Computed values

[r2SCAN] Hf-Ta-Nb compound HfTa2Nb2 in R-3m: cell volume per atom = 18.7 A^3/atom
[r2SCAN] vanadium molybdenum germanide (VMo5Ge2) in P-4m2: cell volume per atom = 14.7 A^3/atom
[r2SCAN] Ca2ScPt2 in C2/c: cell volume per atom = 24.1 A^3/atom
[r2SCAN] Sc3Pd7 in C2/m: cell volume per atom = 16.1 A^3/atom
[r2SCAN] silver bismuth chromium oxide (AgBiCr2O8) in I-4: cell volume per atom = 12.4 A^3/atom [measured: volume = 12.94 Å³/atom (diffraction)]
[r2SCAN] Li2GaGeS4 in Pmn2_1: cell volume per atom = 20.7 A^3/atom
[r2SCAN] Y-Cu-Au compound YCu3Au2 in P6/mmm: cell volume per atom = 16.8 A^3/atom
[r2SCAN] actinium ruthenium oxide (Ac2RuO6) in P2_1/c: cell volume per atom = 15.6 A^3/atom
[r²SCAN+rVV10] lanthanum silver tin selenide (La2Ag3SnSe6) in C2/m: cell volume per atom = 24.7 A^3/atom
[r2SCAN] Zr-Ni-Pt-Al compound Zr3NiPt2Al3 in P-62m: cell volume per atom = 17.1 A^3/atom
[r2SCAN] Ta-Pd-Sn compound TaPd12Sn3 in P4/mmm: cell volume per atom = 15.8 A^3/atom
[r2SCAN] La4MgGa in Pm: cell volume per atom = 30.3 A^3/atom
[r2SCAN] Hf5Rh3 in P4/mmm: cell volume per atom = 18.3 A^3/atom
[r2SCAN] Cu-Ag-Zn compound Cu2AgZn in Pmmn: cell volume per atom = 13.4 A^3/atom
[r²SCAN+rVV10] Cs4GaBr7 in C2: cell volume per atom = 40.6 A^3/atom
[r²SCAN+rVV10] rubidium thallium tantalum selenide (RbTl2TaSe4) in I-42m: cell volume per atom = 31.8 A^3/atom